Computed values

- Ce3Ga3Ge2O10S3 in P-62c, hexagonal, on the r2SCAN structure: HISS computed smallest direct gap 4.52 eV
- TlHgCl3 in Pnma, orthorhombic: PBE (remark: it relaxed far from the starting structure) computed smallest direct gap 2.89 eV [experimental value: band gap 2.74 eV (single crystal, 292 K, optical absorption edge)]
- spinel tritin tetranitride in Fd-3m, cubic: r²SCAN, corrected for spin-orbit coupling computed smallest direct gap 0.92 eV [experimental value: band gap 1.6 eV (powder, soft X-ray absorption and emission spectroscopy)]
- orthorhombic lithium gallium diselenide, on the r2SCAN structure: evGW0 computed smallest direct gap 3.97 eV [experimental value: band gap 3.57 eV]